DFT results

At the PET-OMat-S+D3(BJ) (machine-learned potential) level, rhombohedral ordered Ga0.5Al0.5As0.5Sb0.5 (R3m, No. 160) shows a min. optical phonon freq. at Γ (imag. as negative) of 46.26 cm^-1.

At the PBE level, orthorhombic ordered Ba0.5Sr0.5ZrO3 (Amm2, No. 38) (+3% shear deformation between [010] and [001]) shows an effective mass of electrons of 0.60 m_e.

According to PBE, orthorhombic ordered In0.5Ga0.5As0.5Sb0.5 (Pmm2, No. 25) (in the unit cell of InAlAsSb) has a mean distance to the closest neighbouring atom of 2.621 Å and an average distance from the Ga site to its 4 nearest neighbors of 2.619 Å.

According to PBE+D3, monoclinic BiSbSeTe2 (C2/m, No. 12) (+1.5% isotropic strain within the (100) plane) has an E(ε) − E(0) of 3.417 meV per atom and a mean in-plane stress σ∥ (positive = tensile) of 1.076 GPa.

According to PBE0@PBE, orthorhombic ordered Ga0.2Al0.8P0.6As0.4 (Imm2, No. 44) has a calculated E_gap of 2.74 eV.

At the PBEsol level, Cs2NaYCl6 (Fm-3m) (on the lattice of Cs2NaLaCl6) (remark: doubtful) shows a hole effective mass mh* harmonically averaged over directions of 1.978 m_e.

According to PBEsol, Y2ScAlN4 (R-3m) (R3m order with 40% unlike pairs) has a mean atomic volume of 12.0 Å3/atom.

At the SevenNet-l3i5+D3(BJ) (machine-learned potential) level, monoclinic ordered CuInSe1.5S0.5 (C2, No. 5) shows a B0 of 65 GPa.

At the LAK level, rhombohedral PbSnTe2 (R-3m, No. 166) shows a min. optical phonon freq. at Γ (imag. as negative) of -73.63 cm^-1.

According to PBEsol, orthorhombic RuTiS4 (Cmmm, No. 65) has a mean atomic volume of 17.9 Å3/atom.

At the MACE-MPA-0+D3(BJ) (machine-learned potential) level, beta-InSe (P6_3/mmc, No. 194) shows a GH of 14.24 GPa, a VRH Young's modulus of 36.85 GPa, an elastic stiffness coefficient c11 of 66.49 GPa, an elastic stiffness coefficient c12 of 26.20 GPa, an elastic stiffness coefficient c13 of 11.87 GPa and an elastic stiffness coefficient c33 of 45.28 GPa.

At the WC level, rhombohedral CoCO3 (R-3c, No. 167) (FM state) shows a magnetic moment per atom of 0.60 μB per atom.

According to PBE, trigonal Al3P2As (P3m1, No. 156) (-1.6% isotropic strain within the (0001) plane) has a calculated E_gap of 1.17 eV.

At the r2SCAN level, B2 YZn shows an enthalpy of formation of -0.41 eV atom⁻¹. As measured, it has a formation enthalpy of -89.7 kJ/mol (give or take 0.023, extrapolated from higher temperatures, at 298 K, from the vapour pressure of zinc).

At the PBE level, In2PSb (R3m) (at 2 GPa) shows a mean atomic volume of 30.3 Å3/atom.

At the PBEsol level, Cd2SeTe (P-4m2) shows a calculated E_gap of 0.42 eV.